Relaxed structures from a DFT study of Ag on Si's site in SiO2 (P3221)

They can include metastable forms and reference structures, such as a clean host or a free molecule. Learned potentials proposed many of the starting structures, and made any amorphous part.

A periodic cell (1 Ag, 48 O and 23 Si atoms, charge +2, net moment 1 μB), relaxed in HSE06 with forces of up to 0.13 eV/Å left:
72
Lattice="-4.9196 -8.521 0 -9.8392 0 0 0 0 -10.8317" pbc="T T T"
Si -3.709 -6.338 -10.745
Si -10.905 -2.028 -10.75
O -12.064 -5.901 -10.323
O -4.558 -1.906 -10.315
O -6.89 -5.915 -10.235
O -9.467 -1.728 -10.055
O -9.435 -6.05 -9.94
O -7.007 -2.664 -9.806
O -2.09 -2.499 -9.601
O -4.578 -6.637 -9.414
Si -10.876 -6.289 -9.326
Si -8.434 -2.489 -9.127
Si -3.591 -2.267 -9.082
O -10.894 -7.86 -8.994
Si -6.075 -6.321 -8.898
O -8.993 -3.744 -8.351
O -4.091 -3.57 -8.292
O -6.757 -7.608 -8.195
O -3.636 -1.028 -8.046
O -10.983 -5.419 -7.947
O -7.904 -0.234 -7.924
O -6.044 -5.172 -7.754
O -8.154 -1.468 -7.708
Si -7.685 -8.483 -7.237
Si -10.047 -4.306 -7.246
Ag -10.976 -8.26 -7.132
Si -5.102 -4.026 -7.13
O -10.913 -3.092 -6.648
O -5.979 -2.777 -6.577
O -8.907 -7.574 -6.533
O -9.183 -4.988 -6.07
O -1.896 -0.655 -6.081
O -4.223 -4.554 -5.862
Si -1.22 -1.991 -5.477
Si -8.78 -6.367 -5.376
O -6.613 -0.4 -5.429
Si -6.157 -1.921 -5.198
O -7.263 -6.309 -4.858
O -9.631 -1.602 -4.854
Si -3.812 -5.259 -4.506
O -4.708 -1.866 -4.494
O -12.121 -5.668 -4.439
O -2.192 -2.608 -4.321
O -9.769 -6.793 -4.201
O -4.734 -6.524 -4.168
O -7.234 -2.624 -4.24
Si -8.699 -2.226 -3.684
Si -6.263 -6.625 -3.635
Si -3.561 -2.371 -3.544
Si -11.133 -6.47 -3.413
O -4.105 -4.037 -3.204
O -9.405 -3.594 -3.226
O -6.619 -8.047 -2.985
O -11.814 -7.802 -2.874
O -6.291 -5.438 -2.521
O -8.587 -1.222 -2.427
O -3.402 -1.414 -2.269
O -10.838 -5.505 -2.166
Si -5.213 -4.451 -1.875
Si -9.882 -4.252 -1.845
Si -7.688 -0.078 -1.731
Si -2.544 -0.118 -1.729
O -5.876 -3.095 -1.394
O -8.335 -7.431 -1.105
O -8.555 -4.744 -1.071
O -10.751 -3.205 -0.989
O -13.565 -7.609 -0.897
O -4.294 -5.078 -0.752
O -6.605 -0.718 -0.72
O -1.555 -0.659 -0.588
Si -8.282 -6.078 -0.201
Si -6.01 -2.074 -0.135

A periodic cell (1 Ag, 48 O and 23 Si atoms, charge +3, net moment 2 μB), relaxed in DD-RSH-CAM with forces of up to 0.51 eV/Å left:
72
Lattice="-4.9196 -8.521 0 -9.8392 0 0 0 0 -10.8317" pbc="T T T"
O -11.928 -5.998 -10.267
O -9.579 -1.958 -10.282
O -7.022 -6.026 -10.126
O -4.635 -1.659 -10.149
O -7.041 -2.584 -9.926
O -9.474 -6.781 -9.765
O -4.553 -6.593 -9.69
O -2.209 -2.473 -9.643
Si -8.5 -2.645 -9.41
Si -10.916 -6.539 -9.182
Si -5.971 -6.394 -8.988
Si -3.618 -2.097 -8.997
O -11.473 -7.867 -8.462
O -8.94 -3.805 -8.475
O -6.421 -7.733 -8.254
O -4.153 -3.381 -8.231
O -8.524 -1.377 -7.963
O -3.471 -0.901 -7.96
O -8.837 -0.248 -7.972
O -10.783 -5.528 -7.893
O -5.855 -5.273 -7.852
Si -9.886 -4.33 -7.282
Si -7.392 -8.441 -7.214
Si -5.081 -4.078 -7.166
O -10.788 -3.176 -6.68
Ag -11.035 -7.371 -6.555
O -6.152 -3.043 -6.558
O -8.303 -7.389 -6.418
O -1.575 -0.715 -6.168
O -8.965 -4.906 -6.13
O -4.184 -4.535 -5.902
O -6.928 -0.729 -5.858
Si -10.997 -2.094 -5.513
Si -8.596 -6.242 -5.355
Si -6.25 -2.122 -5.278
O -9.659 -1.883 -4.695
O -4.816 -1.807 -4.663
O -9.941 -6.746 -4.591
Si -3.864 -5.159 -4.5
O -2.322 -2.603 -4.521
O -7.415 -5.969 -4.362
O -12.216 -5.657 -4.391
O -4.841 -6.338 -4.135
O -7.224 -2.6 -4.149
Si -3.639 -2.279 -3.724
Si -11.133 -6.486 -3.533
Si -8.672 -2.311 -3.523
Si -6.258 -6.457 -3.398
O -4.152 -3.905 -3.277
O -11.707 -7.892 -3.078
O -6.544 -7.938 -2.92
O -9.174 -3.659 -2.87
O -3.436 -1.279 -2.519
O -8.533 -1.164 -2.427
O -10.713 -5.639 -2.28
O -6.128 -5.376 -2.218
Si -5.033 -4.317 -1.804
Si -2.552 -0.108 -1.814
Si -7.592 -0.02 -1.845
Si -9.947 -4.379 -1.69
O -5.665 -2.971 -1.314
O -8.323 -7.455 -1.147
O -13.371 -7.417 -1.119
O -11.003 -3.376 -1.043
O -3.973 -4.901 -0.805
O -6.571 -0.627 -0.772
O -1.651 -0.807 -0.72
O -8.901 -4.903 -0.604
Si -5.96 -1.933 -0.125
Si -8.407 -6.316 -0.019
Si -13.385 -6.248 -0.037
Si -11.079 -2.162 -0.023

A periodic cell (1 Ag, 48 O and 23 Si atoms, charge +2, net moment 3 μB), relaxed in DD-RSH-CAM with forces of up to 0.26 eV/Å left:
72
Lattice="-4.9196 -8.521 0 -9.8392 0 0 0 0 -10.8317" pbc="T T T"
O -11.92 -5.941 -10.275
O -9.567 -1.952 -10.27
O -4.627 -1.699 -10.153
O -7.012 -6.047 -10.094
O -7.05 -2.576 -9.862
O -9.482 -6.747 -9.768
O -4.534 -6.548 -9.668
O -2.199 -2.508 -9.675
Si -8.512 -2.619 -9.347
Si -10.947 -6.592 -9.191
Si -5.947 -6.373 -8.957
Si -3.596 -2.112 -9.009
O -11.504 -7.916 -8.562
O -8.996 -3.82 -8.485
O -6.353 -7.723 -8.215
O -4.114 -3.379 -8.211
O -3.413 -0.884 -8.02
O -10.796 -5.592 -7.86
O -8.595 -1.43 -7.903
O -8.707 -0.265 -7.876
O -5.864 -5.228 -7.844
Si -9.924 -4.368 -7.283
Si -7.36 -8.445 -7.219
Si -5.098 -4.021 -7.149
O -10.822 -3.214 -6.668
Ag -11.14 -7.477 -6.608
O -6.131 -2.97 -6.572
O -8.27 -7.384 -6.445
O -1.592 -0.749 -6.16
O -8.972 -4.914 -6.139
O -4.19 -4.522 -5.9
O -6.945 -0.585 -5.791
Si -11.012 -2.128 -5.499
Si -8.63 -6.265 -5.383
Si -6.291 -1.923 -5.356
O -10.001 -6.772 -4.672
O -9.681 -1.91 -4.684
O -4.818 -1.756 -4.695
Si -3.898 -5.148 -4.498
O -2.346 -2.617 -4.506
O -7.483 -6.009 -4.342
O -12.252 -5.634 -4.341
O -7.192 -2.611 -4.224
O -4.886 -6.323 -4.149
Si -3.684 -2.259 -3.748
Si -11.131 -6.482 -3.555
Si -8.605 -2.292 -3.572
Si -6.296 -6.455 -3.401
O -4.197 -3.885 -3.275
O -11.674 -7.854 -3.008
O -6.551 -7.938 -2.91
O -9.087 -3.626 -2.862
O -3.453 -1.283 -2.518
O -8.506 -1.141 -2.466
O -10.609 -5.627 -2.347
O -6.157 -5.374 -2.227
Si -5.061 -4.313 -1.815
Si -2.551 -0.131 -1.813
Si -7.583 -0.018 -1.828
Si -9.866 -4.376 -1.719
O -5.717 -2.999 -1.271
O -8.302 -7.493 -1.102
O -13.37 -7.434 -1.076
O -10.943 -3.41 -1.049
O -3.986 -4.914 -0.839
O -1.628 -0.853 -0.754
O -6.578 -0.648 -0.751
O -8.833 -4.917 -0.632
Si -5.982 -1.948 -0.087
Si -8.393 -6.325 -0.002
Si -13.371 -6.232 -0.03
Si -11.049 -2.193 -0.037

A periodic cell (1 Ag, 48 O and 23 Si atoms, charge +1, net moment 2 μB), relaxed in DD-RSH-CAM with forces of up to 0.17 eV/Å left:
72
Lattice="-4.9196 -8.521 0 -9.8392 0 0 0 0 -10.8317" pbc="T T T"
Si -8.432 -6.279 -10.83
O -11.999 -6.073 -10.229
O -9.615 -1.893 -10.087
O -4.793 -1.743 -10.11
O -7.082 -5.988 -10.031
O -2.299 -2.501 -9.855
O -9.53 -6.798 -9.792
O -7.195 -2.672 -9.793
O -4.595 -6.618 -9.609
Si -10.957 -6.585 -9.158
Si -8.614 -2.611 -9.07
Si -3.639 -2.139 -9.094
Si -6.007 -6.332 -8.919
O -11.587 -8.057 -8.7
O -9.182 -4.045 -8.616
O -4.04 -3.425 -8.243
O -6.369 -7.676 -8.139
O -3.401 -0.912 -8.108
O -10.895 -5.719 -7.832
O -5.868 -5.177 -7.816
O -8.593 -1.874 -7.67
Si -9.967 -4.516 -7.3
Ag -8.511 -0.023 -7.312
Si -5.051 -3.974 -7.159
Si -2.454 -0.001 -7.228
O -13.305 -6.608 -6.704
O -10.869 -3.401 -6.599
O -5.988 -2.801 -6.62
O -8.312 -7.578 -6.371
O -1.501 -0.861 -6.289
O -8.972 -5.075 -6.195
O -4.269 -4.465 -5.834
O -6.679 -0.448 -5.779
Si -10.96 -2.212 -5.533
Si -8.56 -6.367 -5.371
Si -3.671 -5.805 -5.253
Si -6.077 -1.922 -5.303
O -9.573 -1.92 -4.805
O -7.217 -6.015 -4.602
O -12.08 -5.831 -4.613
O -4.654 -1.732 -4.645
O -4.708 -6.612 -4.382
O -2.21 -2.551 -4.422
O -9.696 -6.793 -4.341
O -7.118 -2.433 -4.234
Si -11.044 -6.491 -3.564
Si -6.09 -6.452 -3.579
Si -8.582 -2.268 -3.611
Si -3.545 -2.241 -3.615
O -6.437 -7.852 -2.93
O -11.646 -7.822 -2.932
O -9.012 -3.632 -2.929
O -4.034 -3.593 -2.92
O -5.915 -5.329 -2.475
O -8.544 -1.085 -2.54
O -3.337 -1.116 -2.507
O -10.805 -5.443 -2.403
Si -9.89 -4.303 -1.784
Si -4.989 -4.223 -1.807
Si -7.624 -0.009 -1.805
Si -2.432 -0.006 -1.811
O -5.915 -3.108 -1.176
O -13.45 -7.433 -1.079
O -8.234 -7.399 -1.114
O -10.837 -3.208 -1.135
O -8.923 -4.934 -0.688
O -4.101 -4.907 -0.675
O -6.722 -0.717 -0.695
O -1.518 -0.684 -0.704
Si -3.628 -6.26 -0.001
Si -10.987 -2.074 -0.032
Si -6.169 -2.052 -0.014

A periodic cell (1 Ag, 48 O and 23 Si atoms, net moment 1 μB), relaxed in DD-RSH-CAM with forces of up to 0.15 eV/Å left:
72
Lattice="-4.9196 -8.521 0 -9.8392 0 0 0 0 -10.8317" pbc="T T T"
Si -8.463 -6.287 -10.819
Si -3.619 -6.245 -10.824
Si -10.968 -2.051 -10.829
O -12.018 -6.015 -10.18
O -4.789 -1.766 -10.079
O -7.132 -5.985 -10.004
O -9.616 -1.847 -10.029
O -9.587 -6.813 -9.817
O -7.212 -2.648 -9.795
O -2.294 -2.486 -9.842
O -4.651 -6.615 -9.672
Si -10.982 -6.563 -9.112
Si -3.634 -2.163 -9.059
Si -8.606 -2.572 -9.011
Si -6.02 -6.323 -8.914
O -9.187 -4.026 -8.635
O -11.522 -8.019 -8.548
O -6.402 -7.676 -8.162
O -4.015 -3.46 -8.226
O -3.392 -0.942 -8.067
O -10.882 -5.676 -7.81
O -5.913 -5.141 -7.848
O -8.542 -1.864 -7.625
Si -9.944 -4.483 -7.299
Ag -13.472 -8.517 -7.217
Si -7.373 -8.514 -7.217
Si -5.022 -4.026 -7.134
O -13.475 -6.65 -6.807
O -10.831 -3.365 -6.585
O -5.959 -2.833 -6.62
O -8.309 -7.565 -6.364
O -1.479 -0.831 -6.275
O -8.936 -5.048 -6.207
O -6.596 -0.485 -5.888
O -4.264 -4.485 -5.8
Si -10.938 -2.183 -5.52
Si -8.55 -6.343 -5.372
Si -3.686 -5.939 -5.422
Si -6.06 -1.942 -5.321
O -9.569 -1.89 -4.763
O -7.209 -6.016 -4.594
O -12.126 -5.867 -4.647
O -4.667 -1.69 -4.615
O -4.692 -6.657 -4.395
O -2.211 -2.518 -4.43
O -9.702 -6.739 -4.348
O -7.097 -2.488 -4.254
Si -6.047 -6.451 -3.602
Si -11.075 -6.441 -3.603
Si -8.537 -2.257 -3.61
Si -3.542 -2.218 -3.615
O -11.574 -7.794 -2.912
O -6.421 -7.829 -2.905
O -8.991 -3.601 -2.905
O -4.016 -3.549 -2.892
O -10.843 -5.367 -2.453
O -5.887 -5.316 -2.502
O -8.459 -1.072 -2.543
O -3.314 -1.094 -2.507
Si -12.474 -8.511 -1.8
Si -7.332 -8.513 -1.8
Si -9.894 -4.284 -1.789
Si -4.974 -4.218 -1.814
O -5.918 -3.127 -1.157
O -13.378 -7.426 -1.062
O -8.236 -7.412 -1.092
O -10.803 -3.184 -1.098
O -8.941 -4.959 -0.712
O -4.076 -4.899 -0.694
O -6.663 -0.709 -0.683
O -1.5 -0.673 -0.694
Si -6.159 -2.063 0.001

A periodic cell (1 Ag, 48 O and 23 Si atoms, net moment 3 μB), relaxed in DD-RSH-CAM with forces of up to 0.11 eV/Å left:
72
Lattice="-4.9196 -8.521 0 -9.8392 0 0 0 0 -10.8317" pbc="T T T"
Si -8.459 -6.284 -10.814
Si -3.631 -6.255 -10.827
Si -6.161 -2.054 -10.829
O -12.023 -6.077 -10.176
O -4.786 -1.761 -10.083
O -7.121 -5.982 -10.012
O -9.615 -1.861 -10.048
O -9.57 -6.798 -9.794
O -7.212 -2.653 -9.801
O -2.296 -2.49 -9.85
O -4.652 -6.616 -9.665
Si -10.976 -6.579 -9.105
Si -3.632 -2.158 -9.065
Si -8.606 -2.575 -9.018
Si -6.021 -6.315 -8.91
O -11.519 -8.056 -8.571
O -9.19 -4.032 -8.64
O -6.408 -7.662 -8.152
O -4.007 -3.451 -8.225
O -3.393 -0.933 -8.077
O -5.911 -5.125 -7.854
O -10.872 -5.693 -7.804
O -8.549 -1.864 -7.638
Si -9.937 -4.491 -7.3
Ag -13.425 -8.517 -7.217
Si -7.373 -8.514 -7.217
Si -5.016 -4.017 -7.133
O -13.482 -6.648 -6.795
O -10.829 -3.38 -6.58
O -5.949 -2.814 -6.628
O -8.309 -7.573 -6.354
O -1.486 -0.845 -6.285
O -8.929 -5.057 -6.209
O -6.596 -0.448 -5.862
O -4.266 -4.477 -5.795
Si -10.939 -2.19 -5.524
Si -8.547 -6.348 -5.367
Si -3.686 -5.935 -5.416
Si -6.053 -1.927 -5.329
O -9.57 -1.889 -4.769
O -7.21 -6.013 -4.586
O -12.126 -5.862 -4.642
O -4.648 -1.708 -4.638
O -4.691 -6.642 -4.377
O -2.199 -2.522 -4.422
O -9.698 -6.743 -4.345
O -7.102 -2.424 -4.257
Si -11.077 -6.45 -3.606
Si -6.049 -6.443 -3.591
Si -8.549 -2.247 -3.607
Si -3.536 -2.222 -3.619
O -11.59 -7.8 -2.914
O -6.425 -7.821 -2.898
O -8.981 -3.604 -2.912
O -4.02 -3.55 -2.894
O -10.834 -5.378 -2.454
O -5.894 -5.312 -2.483
O -8.487 -1.075 -2.528
O -3.32 -1.089 -2.52
Si -12.491 -8.511 -1.801
Si -7.341 -8.513 -1.8
Si -9.891 -4.288 -1.796
Si -4.971 -4.214 -1.807
O -5.91 -3.117 -1.155
O -13.407 -7.423 -1.077
O -8.242 -7.418 -1.081
O -10.81 -3.189 -1.117
O -8.945 -4.958 -0.709
O -4.066 -4.896 -0.686
O -6.679 -0.703 -0.681
O -1.505 -0.681 -0.702
Si -10.97 -2.06 -0.008

A periodic cell (1 Ag, 48 O and 23 Si atoms, charge -1), relaxed in DD-RSH-CAM:
72
Lattice="-4.9196 -8.521 0 -9.8392 0 0 0 0 -10.8317" pbc="T T T"
Si -10.961 -2.043 -10.759
Si -8.549 -6.386 -10.746
O -12.032 -5.825 -10.334
O -4.823 -1.786 -10.092
O -7.251 -2.766 -9.985
O -7.246 -6.076 -9.896
O -9.636 -1.783 -9.925
O -9.733 -6.948 -9.85
O -2.317 -2.464 -9.805
O -4.7 -6.474 -9.715
Si -11.183 -6.624 -9.231
Si -3.662 -2.103 -9.053
O -12.048 -7.921 -8.968
Si -8.508 -2.516 -9.036
Si -6.038 -6.282 -8.888
O -9.144 -3.91 -8.556
O -3.384 -0.817 -8.162
O -4.049 -3.328 -8.13
O -6.352 -7.591 -8.045
O -10.901 -5.669 -7.978
O -5.918 -5.061 -7.87
O -8.065 -1.78 -7.731
Si -9.973 -4.545 -7.355
Ag -7.64 -0.012 -7.212
Si -2.408 0 -7.212
Si -5.048 -3.982 -7.075
O -12.987 -6.761 -6.697
O -10.839 -3.459 -6.566
O -5.971 -2.857 -6.448
O -1.43 -0.929 -6.381
O -8.304 -7.708 -6.26
O -8.981 -5.201 -6.294
O -4.225 -4.627 -5.875
Si -10.961 -2.243 -5.543
O -7.139 -0.616 -5.45
Si -8.587 -6.423 -5.369
Si -3.592 -6.022 -5.395
Si -6.267 -1.908 -5.194
O -9.625 -2.059 -4.71
O -7.243 -6.056 -4.619
O -4.824 -1.579 -4.562
O -4.724 -6.748 -4.506
O -2.335 -2.448 -4.541
O -12.177 -5.772 -4.441
O -9.746 -6.742 -4.328
O -7.119 -2.713 -4.097
Si -6.046 -6.483 -3.668
Si -3.631 -2.143 -3.679
Si -8.566 -2.337 -3.551
Si -11.088 -6.454 -3.517
O -4.036 -3.519 -3.001
O -11.603 -7.803 -2.861
O -6.415 -7.82 -2.891
O -9.025 -3.642 -2.777
O -5.877 -5.308 -2.62
O -8.52 -1.09 -2.545
O -3.315 -1.077 -2.534
O -10.819 -5.432 -2.333
Si -4.981 -4.202 -1.931
Si -7.616 -0.007 -1.796
Si -2.407 -0.004 -1.797
Si -9.908 -4.33 -1.664
O -5.885 -3.097 -1.258
O -8.237 -7.456 -1.056
O -13.442 -7.448 -1.049
O -10.796 -3.218 -0.977
O -4.1 -4.897 -0.822
O -6.683 -0.732 -0.733
O -1.49 -0.706 -0.706
O -8.963 -5.015 -0.596
Si -6.162 -2.077 -0.074
Si -3.642 -6.2 -0.044

A periodic cell (1 Ag, 48 O and 23 Si atoms, charge -2, net moment 1 μB), relaxed in DD-RSH-CAM:
72
Lattice="-4.9196 -8.521 0 -9.8392 0 0 0 0 -10.8317" pbc="T T T"
Si -8.485 -6.307 -10.775
Si -13.417 -6.241 -10.803
Si -10.965 -2.062 -10.812
Si -6.177 -2.07 -10.809
O -11.981 -5.937 -10.212
O -4.788 -1.778 -10.091
O -7.148 -5.974 -9.971
O -9.624 -1.852 -10.008
O -9.593 -6.851 -9.802
O -7.232 -2.672 -9.793
O -2.308 -2.49 -9.844
O -4.661 -6.51 -9.665
Si -11.069 -6.759 -9.14
Si -3.64 -2.129 -9.055
Si -8.608 -2.568 -8.972
O -11.685 -8.143 -8.884
Si -6.012 -6.252 -8.877
O -9.222 -4.033 -8.659
O -4.014 -3.38 -8.158
O -6.396 -7.587 -8.098
O -3.359 -0.862 -8.143
O -10.884 -5.778 -7.863
O -5.927 -5.039 -7.843
O -8.525 -1.892 -7.592
Si -9.98 -4.581 -7.361
Ag -13.033 -8.516 -7.216
Si -7.335 -8.514 -7.216
Si -5.058 -3.927 -7.074
O -13.458 -6.624 -6.838
O -10.845 -3.467 -6.591
O -5.958 -2.728 -6.57
O -8.274 -7.645 -6.286
O -8.936 -5.129 -6.279
O -1.476 -0.921 -6.335
O -4.297 -4.475 -5.777
Si -10.929 -2.255 -5.556
O -6.758 -0.361 -5.551
Si -3.688 -5.94 -5.461
Si -8.556 -6.375 -5.378
Si -6.144 -1.746 -5.293
O -9.577 -1.998 -4.769
O -12.145 -5.84 -4.65
O -7.222 -6.01 -4.595
O -4.668 -1.656 -4.63
O -2.223 -2.534 -4.46
O -4.699 -6.647 -4.414
O -9.699 -6.724 -4.336
O -7.057 -2.567 -4.221
Si -3.561 -2.202 -3.657
Si -11.093 -6.431 -3.626
Si -6.045 -6.44 -3.619
Si -8.493 -2.261 -3.631
O -6.413 -7.817 -2.908
O -4.04 -3.518 -2.899
O -11.574 -7.707 -2.816
O -8.934 -3.565 -2.831
O -8.486 -1.016 -2.618
O -10.831 -5.303 -2.522
O -5.893 -5.314 -2.509
O -3.282 -1.095 -2.526
Si -12.497 -8.51 -1.802
Si -7.317 -8.514 -1.801
Si -9.883 -4.278 -1.782
Si -4.966 -4.224 -1.821
O -8.203 -7.416 -1.072
O -10.806 -3.188 -1.088
O -5.907 -3.188 -1.09
O -13.408 -7.48 -0.991
O -4.023 -4.935 -0.764
O -6.664 -0.792 -0.781
O -8.964 -4.995 -0.705
O -1.487 -0.685 -0.697

A periodic cell (48 O and 24 Si atoms), relaxed in DD-RSH-CAM with forces of up to 0.19 eV/Å left:
72
Lattice="-4.9196 -8.521 0 -9.8392 0 0 0 0 -10.8317" pbc="T T T"
O -12.082 -6.065 -10.097
O -7.167 -6.05 -10.123
O -9.628 -1.782 -10.135
O -4.715 -1.808 -10.125
O -4.707 -6.78 -9.76
O -7.176 -2.524 -9.754
O -9.621 -6.785 -9.749
O -2.245 -2.501 -9.742
Si -11.012 -6.541 -9.02
Si -6.097 -6.511 -9.038
Si -8.571 -2.262 -9.043
Si -3.645 -2.244 -9.031
O -9.07 -3.605 -8.356
O -11.485 -7.897 -8.336
O -6.566 -7.852 -8.328
O -4.101 -3.587 -8.315
O -10.856 -5.427 -7.893
O -5.94 -5.371 -7.941
O -8.418 -1.139 -7.924
O -3.513 -1.088 -7.945
Si -9.958 -4.3 -7.231
Si -5.018 -4.295 -7.223
Si -7.489 -0.052 -7.229
Si -2.571 -0.022 -7.23
O -13.322 -7.476 -6.529
O -8.396 -7.454 -6.509
O -10.891 -3.224 -6.523
O -5.938 -3.22 -6.503
O -9.006 -4.955 -6.133
O -4.094 -4.996 -6.133
O -6.569 -0.737 -6.126
O -1.654 -0.738 -6.142
Si -13.457 -6.338 -5.425
Si -8.53 -6.297 -5.423
Si -11.01 -2.073 -5.43
Si -6.079 -2.07 -5.413
O -12.059 -6.087 -4.716
O -7.125 -6.038 -4.72
O -9.596 -1.823 -4.747
O -4.678 -1.798 -4.713
O -4.68 -6.791 -4.326
O -9.584 -6.742 -4.315
O -7.134 -2.516 -4.308
O -2.218 -2.503 -4.31
Si -10.987 -6.496 -3.613
Si -6.078 -6.517 -3.621
Si -8.542 -2.236 -3.626
Si -3.623 -2.249 -3.608
O -6.577 -7.861 -2.931
O -11.435 -7.834 -2.883
O -9.01 -3.558 -2.879
O -4.099 -3.594 -2.908
O -8.412 -1.053 -2.567
O -5.93 -5.387 -2.508
O -10.864 -5.333 -2.532
O -3.498 -1.107 -2.506
Si -9.956 -4.254 -1.805
Si -5.017 -4.289 -1.807
Si -7.476 -0.008 -1.821
Si -2.581 -0.005 -1.817
O -13.313 -7.441 -1.113
O -8.414 -7.42 -1.134
O -10.889 -3.166 -1.119
O -5.954 -3.212 -1.108
O -9.059 -4.953 -0.687
O -4.094 -4.964 -0.699
O -6.586 -0.735 -0.722
O -1.673 -0.685 -0.697
Si -13.468 -6.314 -0.001
Si -8.565 -6.302 -0.007
Si -6.108 -2.071 -0.009
Si -1.191 -2.033 -0.007

A periodic cell (1 Ag, 48 O and 23 Si atoms, charge +3, net moment 4 μB), relaxed in HSE06 with forces of up to 0.21 eV/Å left:
72
Lattice="-4.9196 -8.521 0 -9.8392 0 0 0 0 -10.8317" pbc="T T T"
O -11.887 -5.988 -10.281
O -9.526 -1.929 -10.31
O -6.979 -5.983 -10.175
O -4.57 -1.663 -10.207
O -6.987 -2.618 -9.875
O -9.43 -6.78 -9.71
O -4.511 -6.594 -9.625
O -2.15 -2.505 -9.598
Si -8.482 -2.673 -9.408
Si -10.917 -6.586 -9.155
Si -5.981 -6.421 -8.991
Si -3.607 -2.151 -9.002
O -11.475 -7.929 -8.458
O -8.967 -3.858 -8.497
O -6.457 -7.818 -8.346
O -4.188 -3.482 -8.316
O -8.837 -0.247 -8.007
O -8.518 -1.393 -7.92
O -3.518 -0.985 -7.898
O -10.833 -5.562 -7.825
O -5.951 -5.331 -7.792
Si -9.932 -4.314 -7.266
Si -7.428 -8.451 -7.234
Si -5.123 -4.104 -7.183
O -10.84 -3.109 -6.73
O -6.176 -2.994 -6.604
Ag -11.07 -7.39 -6.512
O -8.34 -7.319 -6.521
O -9.003 -4.826 -6.064
O -1.601 -0.632 -6.103
O -4.203 -4.528 -5.91
O -6.937 -0.678 -5.84
Si -10.981 -2.046 -5.51
Si -8.58 -6.214 -5.382
Si -6.22 -2.093 -5.285
O -9.585 -1.853 -4.753
O -4.758 -1.761 -4.703
O -9.892 -6.799 -4.57
Si -3.836 -5.181 -4.513
O -2.258 -2.605 -4.462
O -7.333 -5.958 -4.442
O -12.153 -5.641 -4.444
O -4.762 -6.42 -4.13
O -7.154 -2.627 -4.117
Si -3.618 -2.277 -3.705
Si -11.116 -6.509 -3.527
Si -8.645 -2.334 -3.541
Si -6.22 -6.497 -3.425
O -4.143 -3.914 -3.273
O -11.728 -7.931 -3.108
O -6.555 -7.988 -2.955
O -9.187 -3.716 -2.941
O -3.478 -1.29 -2.46
O -8.56 -1.207 -2.39
O -10.75 -5.666 -2.234
O -6.127 -5.415 -2.222
Si -5.055 -4.317 -1.797
Si -2.579 -0.087 -1.795
Si -7.625 -0.021 -1.833
Si -9.974 -4.36 -1.702
O -5.739 -2.956 -1.357
O -8.369 -7.396 -1.188
O -13.415 -7.378 -1.144
O -11.035 -3.304 -1.107
O -3.995 -4.837 -0.737
O -6.59 -0.582 -0.719
O -8.925 -4.832 -0.567
O -1.666 -0.725 -0.648
Si -5.952 -1.922 -0.123
Si -8.411 -6.273 -0.015
Si -13.378 -6.223 -0.016
Si -11.062 -2.123 -0.015

A periodic cell (1 Ag, 48 O and 23 Si atoms, charge +3, net moment 2 μB), relaxed in HSE06 with forces of up to 0.18 eV/Å left:
72
Lattice="-4.9196 -8.521 0 -9.8392 0 0 0 0 -10.8317" pbc="T T T"
Si -13.409 -6.215 -10.82
O -9.528 -1.95 -10.286
O -11.914 -5.997 -10.228
O -6.992 -5.979 -10.157
O -4.579 -1.686 -10.202
O -6.989 -2.666 -9.853
O -9.446 -6.778 -9.73
O -4.528 -6.553 -9.581
O -2.152 -2.567 -9.631
Si -8.488 -2.718 -9.403
Si -10.913 -6.601 -9.151
Si -6.004 -6.4 -8.957
Si -3.602 -2.199 -9.018
O -8.996 -3.903 -8.496
O -11.464 -7.935 -8.38
O -6.468 -7.819 -8.35
O -4.175 -3.54 -8.347
O -8.51 -1.443 -7.874
O -3.503 -1.027 -7.915
O -8.888 -0.312 -7.906
O -5.999 -5.308 -7.758
O -10.774 -5.658 -7.742
Si -7.431 -8.478 -7.249
Si -9.915 -4.324 -7.223
Si -5.15 -4.064 -7.187
O -10.848 -3.137 -6.713
O -6.123 -2.888 -6.661
Ag -11.027 -7.41 -6.58
O -8.344 -7.323 -6.561
O -1.628 -0.654 -6.102
O -8.982 -4.826 -6.027
O -4.223 -4.518 -5.921
O -6.84 -0.45 -5.789
Si -10.992 -2.058 -5.492
Si -8.6 -6.251 -5.395
Si -6.185 -1.872 -5.4
O -9.595 -1.824 -4.763
O -4.697 -1.71 -4.763
O -10.016 -6.847 -4.724
Si -3.89 -5.168 -4.524
O -7.425 -6.049 -4.37
O -12.211 -5.638 -4.433
O -2.248 -2.624 -4.431
O -7.124 -2.501 -4.252
O -4.819 -6.406 -4.146
Si -3.633 -2.265 -3.725
Si -11.152 -6.504 -3.558
Si -8.578 -2.271 -3.597
Si -6.245 -6.527 -3.395
O -4.183 -3.907 -3.285
O -11.699 -7.89 -3.009
O -9.062 -3.671 -2.97
O -6.533 -8.026 -2.924
O -3.486 -1.313 -2.446
O -8.541 -1.18 -2.404
O -10.633 -5.628 -2.343
O -6.141 -5.43 -2.205
Si -9.888 -4.325 -1.768
Si -5.069 -4.315 -1.803
Si -2.58 -0.12 -1.781
Si -7.627 -0.014 -1.789
O -5.764 -2.962 -1.354
O -8.363 -7.413 -1.183
O -10.975 -3.301 -1.155
O -13.441 -7.393 -1.086
O -3.993 -4.841 -0.753
O -6.623 -0.598 -0.654
O -8.897 -4.828 -0.587
O -1.673 -0.748 -0.623
Si -5.968 -1.949 -0.105
Si -8.405 -6.274 -0.029
Si -11.05 -2.154 -0.03
